Calculated properties

## Al5AsIn2Sb6 (space group R3m)
HSE06 results
lattice constant a: 4.389 Å
lattice constant c: 75.43 Å
density: 4.632 g/cm³
mean distance to the nearest neighbour: 2.666 Å
shortest distance from As to its first shell of neighbours: 2.621 Å
longest distance from As to its first shell of neighbours: 2.649 Å

## Fe2Si (space group P-62m), external pressure of 3 GPa
PBEsol results
lattice constant a: 6.480 Å
lattice constant c: 2.669 Å
density: 7.173 g/cm³
mean distance to the nearest neighbour: 2.350 Å
shortest distance from Fe to its first shell of neighbours: 2.305 Å
longest distance from Fe to its first shell of neighbours: 2.669 Å
lab value: Fe2Si (phase not stated) at ambient pressure: density 7 g/cm³

## CrNNb (space group P4/nmm)
r2SCAN results
lattice constant a: 3.006 Å
lattice constant c: 7.359 Å
density: 7.936 g/cm³
mean distance to the nearest neighbour: 2.080 Å
shortest distance from Nb to its first shell of neighbours: 2.147 Å
longest distance from Nb to its first shell of neighbours: 2.326 Å
lab value: a = 3.037, c = 7.391 Å (Z-phase)

## InPtSi (space group P4/nmm)
r2SCAN results
lattice constant a: 4.271 Å
lattice constant c: 6.143 Å
density: 10.02 g/cm³
mean distance to the nearest neighbour: 2.580 Å
shortest distance from Si to its first shell of neighbours: 2.454 Å
longest distance from Si to its first shell of neighbours: 2.454 Å

## Mo3Nb2Ta (space group P2/m), under biaxial strain of -0.5% in the (001) plane
r2SCAN results
lattice constant a: 2.807 Å
lattice constant b: 4.465 Å
lattice constant c: 7.967 Å
density: 10.89 g/cm³
mean distance to the nearest neighbour: 2.751 Å
shortest distance from Mo to its first shell of neighbours: 2.749 Å

## Rb3TaSe3Te (space group Cmc21)
HSE06 results
lattice constant a: 10.88 Å
lattice constant b: 13.12 Å
lattice constant c: 8.769 Å
density: 4.257 g/cm³
mean distance to the nearest neighbour: 2.818 Å

## Lu2NaNbO6 (space group R3), 100% unlike-species pairs, R3 ordering
HSE06 results
lattice constant a: 5.566 Å
lattice constant c: 14.89 Å
density: 7.006 g/cm³
mean distance to the nearest neighbour: 2.060 Å

## CrTi5HfN7 (space group R3m)
PBEsol results
lattice constant a: 3.012 Å
lattice constant c: 50.66 Å
density: 7.108 g/cm³
mean distance to the nearest neighbour: 2.104 Å

## NiY8 (space group P-62m)
PBEsol results
lattice constant a: 8.990 Å
lattice constant c: 3.602 Å
density: 5.071 g/cm³
mean distance to the nearest neighbour: 3.076 Å

## Ti2Pt3S5Se5 (space group P3m1)
r²SCAN+D3(BJ) results
lattice constant a: 3.574 Å
lattice constant c: 27.64 Å
density: 6.713 g/cm³
mean distance to the nearest neighbour: 2.463 Å

## Mn3TaZr2 (space group P4/mmm)
PBEsol results
lattice constant a: 3.096 Å
lattice constant c: 9.351 Å
density: 9.787 g/cm³
mean distance to the nearest neighbour: 2.664 Å
shortest distance from Zr to its first shell of neighbours: 2.699 Å
longest distance from Zr to its first shell of neighbours: 2.736 Å

## C18H10F3NO6S4 (space group P-1), external pressure of 1 GPa
rVV10 results
lattice constant a: 7.779 Å
lattice constant b: 7.790 Å
lattice constant c: 16.29 Å
density: 1.912 g/cm³
mean distance to the nearest neighbour: 1.280 Å
shortest distance from F to its first shell of neighbours: 1.363 Å
lab value: C18H10F3NO6S4 (P-1): a = 7.893, b = 8.096, c = 16.569 Å (single crystal, 300 K, single-crystal X-ray diffraction, on the paper's own axes)

## Hg3Se3Te4Zn4 (space group R3m), under biaxial strain of -1% in the (0001) plane
r2SCAN results
lattice constant a: 4.275 Å
lattice constant c: 75.66 Å
density: 6.702 g/cm³
mean distance to the nearest neighbour: 2.608 Å
shortest distance from Se to its first shell of neighbours: 2.458 Å
longest distance from Se to its first shell of neighbours: 2.642 Å

## Sn4GeS4Se6 (space group P3m1), +2.4% uniaxial strain along [0001]
HSE06+D3 results
lattice constant a: 3.697 Å
lattice constant c: 31.82 Å
density: 5.066 g/cm³
mean distance to the nearest neighbour: 2.602 Å
shortest distance from Se to its first shell of neighbours: 2.570 Å
longest distance from Se to its first shell of neighbours: 2.670 Å

## AgMnS4Ti (space group Imma)
r2SCAN results
lattice constant a: 7.073 Å
lattice constant b: 7.193 Å
lattice constant c: 10.78 Å
density: 4.106 g/cm³
mean distance to the nearest neighbour: 2.414 Å
shortest distance from Mn to its first shell of neighbours: 2.398 Å

## AgClSrTe (space group P4/nmm)
HSE06 results
lattice constant a: 4.654 Å
lattice constant c: 10.02 Å
density: 5.488 g/cm³
mean distance to the nearest neighbour: 2.932 Å

## CuO (space group R3m)
r2SCAN results
lattice constant a: 3.118 Å
lattice constant c: 23.84 Å
density: 5.921 g/cm³
mean distance to the nearest neighbour: 1.916 Å
shortest distance from O to its first shell of neighbours: 1.915 Å
longest distance from O to its first shell of neighbours: 1.947 Å
lab value: CuO (C2/c): density 6.5 g/cm³ (298 K)

## GeBi2Te4 (space group R-3m)
r²SCAN+rVV10 results
lattice constant a: 4.331 Å
lattice constant c: 42.06 Å
density: 7.299 g/cm³
mean distance to the nearest neighbour: 3.025 Å
shortest distance from Bi to its first shell of neighbours: 3.048 Å
longest distance from Bi to its first shell of neighbours: 3.260 Å
lab value: a = 4.324, c = 41.38 Å (hexagonal), density 7.54 g/cm³ (hexagonal, experimental density)

## Cl6In2Zr (space group P-31m), external pressure of 6 GPa
r²SCAN+rVV10 results
lattice constant a: 7.113 Å
lattice constant c: 5.092 Å
density: 3.971 g/cm³
mean distance to the nearest neighbour: 2.554 Å
shortest distance from Zr to its first shell of neighbours: 2.459 Å
longest distance from Zr to its first shell of neighbours: 2.459 Å

## InPd2Pt6 (space group Imm2)
r2SCAN results
lattice constant a: 3.933 Å
lattice constant b: 8.432 Å
lattice constant c: 8.443 Å
density: 17.77 g/cm³
mean distance to the nearest neighbour: 2.785 Å
shortest distance from In to its first shell of neighbours: 2.787 Å

## ordered Sc4Sn0.5Ge1.5N (space group Amm2)
r2SCAN results
lattice constant a: 6.046 Å
lattice constant b: 6.044 Å
lattice constant c: 14.42 Å
density: 4.565 g/cm³
mean distance to the nearest neighbour: 2.391 Å

## Nb7Co6 (space group R-3m), at 16 GPa
r2SCAN results
lattice constant a: 4.847 Å
lattice constant c: 25.34 Å
density: 9.700 g/cm³
mean distance to the nearest neighbour: 2.474 Å
shortest distance from Nb to its first shell of neighbours: 2.447 Å
longest distance from Nb to its first shell of neighbours: 3.075 Å

## C3Cr5Ga2 (space group R-3m), external pressure of 8 GPa
r2SCAN results
lattice constant a: 2.834 Å
lattice constant c: 43.73 Å
density: 7.132 g/cm³
mean distance to the nearest neighbour: 2.071 Å
shortest distance from C to its first shell of neighbours: 1.918 Å
longest distance from C to its first shell of neighbours: 2.033 Å

## Ruddlesden–Popper Li2Nb2O7Sr (space group I4/mmm), under biaxial strain of +1% in the (001) plane
HSE06 results
lattice constant a: 3.976 Å
lattice constant c: 17.91 Å
density: 4.682 g/cm³
mean distance to the nearest neighbour: 2.028 Å
shortest distance from Li to its first shell of neighbours: 2.064 Å
longest distance from Li to its first shell of neighbours: 2.064 Å
lab value: unstrained Li2Nb2O7Sr (I4/mmm): a = 3.958, c = 18.011 Å (diffraction)